Simulation summary

compound	method	atomic volume [A^3/atom]	measured
ferroelectric NaNO₂	HSE06	13.5	volume = 13.92 Å³/atom (diffraction)